DFT results

When Ga5InSe5S (space group Cm) (under 1 GPa pressure) is calculated with r2SCAN+D3(BJ) (remark: without LO-TO splitting), the top zone-centre optical mode is 336 cm⁻¹.
We ran DFT-HSE06 on cesium lead tribromide (space group R-3c) ((0001)-plane biaxial strain: -3%) (remark: without LO-TO splitting) and found that its top zone-centre optical mode is 161 cm⁻¹.
We ran DFT-r2SCAN on MgCu2SiS4 (space group I-42m) (remark: without LO-TO splitting) and found that its top zone-centre optical mode is 503 cm⁻¹.
When YLaP2 (space group P4/mmm) is calculated with DFT-HSE06 (remark: without LO-TO splitting), the top zone-centre optical mode is 275 cm⁻¹.
We ran non-SCC DFTB (tight binding) on 27R-SiC (space group R3m) (+1.5% uniaxial strain along [1-100]) (remark: without LO-TO splitting) and found that its top zone-centre optical mode is 793 cm⁻¹. Measurements on unstrained SiC (3-layer polytype, F-43m) find a highest zone-centre phonon of 795 cm⁻¹ (Raman).
When Zn2HgSeTe2 (space group Imm2) is calculated with Stillinger-Weber (force field) (remark: without LO-TO splitting), the top zone-centre optical mode is 301 cm⁻¹.
We ran N12 on ordered Ta0.5Nb0.5Bi (space group Pmm2) (remark: without LO-TO splitting) and found that its top zone-centre optical mode is 222 cm⁻¹.
When Co2N (space group Pnnm) (+5.4% shear strain between [001] and [100]) is calculated with DFT-r2SCAN (remark: without LO-TO splitting), the top zone-centre optical mode is 628 cm⁻¹.
When ZnAgAu2 (space group P4/mmm) (under 6 GPa pressure) is calculated with vdW-DF2 (remark: without LO-TO splitting), the top zone-centre optical mode is 179 cm⁻¹.
We ran MACE-MPA-0 (machine-learned potential) on CsHI2 (space group I4/mcm) (remark: without LO-TO splitting) and found that its top zone-centre optical mode is 866 cm⁻¹.
We ran DFT-r2SCAN on RhAgCs2Cl6 (space group P-3m1) (+2% biaxial strain in (10-10), no Poisson relaxation) (remark: without LO-TO splitting) and found that its top zone-centre optical mode is 298 cm⁻¹.
We ran DFT-PBEsol on rutile stannic oxide (+3% biaxial strain in (100), no Poisson relaxation) (remark: without LO-TO splitting) and found that its top zone-centre optical mode is 664 cm⁻¹. In the lab, unstrained SnO2 (rutile, P42/mnm) shows a highest zone-centre phonon of 779.2 cm⁻¹ (powder, Raman).
When CoGeSi (space group F-43m) is calculated with MACE-MPA-0 (machine-learned potential) (remark: without LO-TO splitting), the top zone-centre optical mode is 285 cm⁻¹.
When L12 trinickel silicide (+2% axial strain in the [110] direction) is calculated with rev-vdW-DF2 (remark: without LO-TO splitting), the top zone-centre optical mode is 323 cm⁻¹.
We ran DFT-PBEsol on zincblende magnesium telluride (remark: without LO-TO splitting) and found that its top zone-centre optical mode is 240 cm⁻¹. Experiment gives MgTe (phase not stated) a zone-centre TO phonon of 235 cm⁻¹ (300 K, Raman spectroscopy).
When NiSrSi (space group P4/nmm) is calculated with CHGNet 0.3.0 (machine-learned potential) (remark: doubtful: it relaxed to a cell whose proportions differ from the given one's by over 8%; without LO-TO splitting), the top zone-centre optical mode is 268 cm⁻¹.
When Ca2La4Ge2ON (space group I4/mmm) is calculated with DFT-HSE06 (remark: without LO-TO splitting), the top zone-centre optical mode is 393 cm⁻¹.
When Ga2Al2BAs5 (space group R3m) (+1% biaxial strain in the (10-10) plane) is calculated with DFT-PBEsol (remark: without LO-TO splitting), the top zone-centre optical mode is 613 cm⁻¹.
We ran DFT-r2SCAN on CuZr2 (space group C2/m) (remark: without LO-TO splitting) and found that its top zone-centre optical mode is 240 cm⁻¹.
When SNF (space group P-421c) (under 2 GPa pressure) is calculated with PET-MAD-S 1.6+D3(BJ) (machine-learned potential) (remark: without LO-TO splitting), the top zone-centre optical mode is 1160 cm⁻¹.
We ran DFT-HSE06 on cadmium orthogermanate (space group C2/m) (remark: without LO-TO splitting) and found that its top zone-centre optical mode is 711 cm⁻¹.
We ran optB88-vdW on ordered Mg0.5Zn0.5PbBr4 (space group C2/m) (remark: without LO-TO splitting) and found that its top zone-centre optical mode is 241 cm⁻¹.
When Pb2SrO2I2 (space group C2/m) ((001)-plane biaxial strain: +1%) is calculated with r2SCAN+rVV10 (remark: without LO-TO splitting), the top zone-centre optical mode is 418 cm⁻¹.
We ran BEEF-vdW on ordered ScAl0.5In0.5 (space group Fm-3m) (lattice parameters set to Sc2ZnIn values) (remark: without LO-TO splitting) and found that its top zone-centre optical mode is 244 cm⁻¹.
We ran DFT-r2SCAN on Ga6P2As3Sb (space group P-4m2) (remark: without LO-TO splitting) and found that its top zone-centre optical mode is 360 cm⁻¹.
When Ni5Co (space group P-62m) (lattice parameters set to CoPd5 values) is calculated with DFT-PBEsol (remark: without LO-TO splitting), the top zone-centre optical mode is 113 cm⁻¹.
When MoSi5Ge6 (space group P3m1) is calculated with MACE-MPA-0 (machine-learned potential) (remark: without LO-TO splitting), the top zone-centre optical mode is 335 cm⁻¹.
We ran DFT-r2SCAN on AgHg2GaS4 (space group I-42m) (+2% biaxial strain in the (001) plane, other dimensions held) (remark: without LO-TO splitting) and found that its top zone-centre optical mode is 314 cm⁻¹.
When AlGa2AuBa (space group I-4m2) is calculated with DFT-PBEsol (remark: without LO-TO splitting), the top zone-centre optical mode is 240 cm⁻¹.
When Al4Cu3Ti (space group P4/mmm) is calculated with DFT-HSE06 (remark: without LO-TO splitting), the top zone-centre optical mode is 337 cm⁻¹.
We ran DFT-HSE06 on Nb2Pd (space group I4/mcm) (remark: without LO-TO splitting) and found that its top zone-centre optical mode is 316 cm⁻¹.
We ran DFT-PBEsol on chalcopyrite Ga0.5Al0.5As (remark: without LO-TO splitting) and found that its top zone-centre optical mode is 358 cm⁻¹.